Simulation summary

Q: What does PBE give for CaMgGe2Si2 in R3m?
A: The calculated band gap is 0.00 eV.

As measured, bulk Cd3ZnO4 (alloy, Fm-3m) has an optical gap of 2.8 eV.
Task: estimate the PBE result for the (010) surface of Cd3ZnO4 in C2/m (6.6 Å film) (remark: doubtful: the gap is so narrow that the bands may be crossed or inverted).
Answer: calculated band gap 0.07 eV

Q: What does HSE06@PBE give for the (11-20) surface of ordered ZnS0.5Se0.5 in R3m, no. 160 (film thickness 7.8 Å)?
A: The calculated band gap is 3.26 eV.

Q: What does PBE0@PBE give for ordered Sn0.75Si0.25O2 in C2, no. 5?
A: The calculated band gap is 4.62 eV.

Q: What does PBE0@PBE give for the (0 1 0) surface of Na2CdSnSe4 in C2/m, no. 12 (film thickness 6.0 Å)?
A: The calculated band gap is 2.29 eV.

Task: estimate the PBEsol result for Al2NP in R-3m, no. 166.
Answer: calculated band gap 0.00 eV

Q: What does LDA give for SnPb3O4 in I4mm, no. 107?
A: The calculated band gap is 0.87 eV.

In experiments on bulk CuInTe2 (chalcopyrite, I-42d), the band gap is 0.95 eV (298 K).
Q: What does PBEsol give for the (1 1 0) surface of chalcopyrite-type CuInTe2 (film thickness 8.7 Å)?
A: The calculated band gap is 0.81 eV.

Task: estimate the mBJ result for YSc2Al3N6 in P2/m, no. 10.
Answer: calculated band gap 1.68 eV

Experimentally, TiS2 (P-3m1) has a band gap of 1.0 eV (film, 1 layer, ARPES).
Q: What does vdW-DF2 give for a 2D sheet of TiS2 in P-3m1, no. 164 (4 ML)?
A: The calculated band gap is 0.00 eV.

Q: What does r2SCAN give for a 2D sheet of ordered In0.5Ga0.5S in P3m1, no. 156 (4 ML)?
A: The calculated band gap is 1.22 eV.

Q: What does PBE+D3(BJ) give for a 2D sheet of SnBeS2 in Cm, no. 8 (2 ML)?
A: The calculated band gap is 1.54 eV.